How well do first-principles methods describe costibite CoSbS (Pmn21)?

Density. Calculations give 7.158 g/cm³ with PBEsol, 6.92 g/cm³ with r²SCAN, 7 g/cm³ with r2SCAN+rVV10 and 6.83 g/cm³ with PBE. In the lab it is 6.89 g/cm³ (costibite, calculated from cell, X-ray) and 6.87 g/cm³ (marcasite type, 298 K, ordered, mineral costibite, X-ray density).

Volume. Calculations give 16.57 Å³/atom with TM, 16.45 Å³/atom with PBEsol, 17.39 Å³/atom with optB88-vdW, 17.05 Å³/atom with MACE-MPA-0 (machine-learned potential), 17.22 Å³/atom with SevenNet-l3i5 (machine-learned potential), 17.2 Å³/atom with PET-OMat-S (machine-learned potential), 16.27 Å³/atom with LDA, 17.02 Å³/atom with r²SCAN, 16.85 Å³/atom with HSE06, 17.03 Å³/atom with HSE12s, 17.5 Å³/atom with GAM, 16.83 Å³/atom with r2SCAN+rVV10 and 17.25 Å³/atom with PBE. In the lab it is 17.15 Å³/atom (diffraction).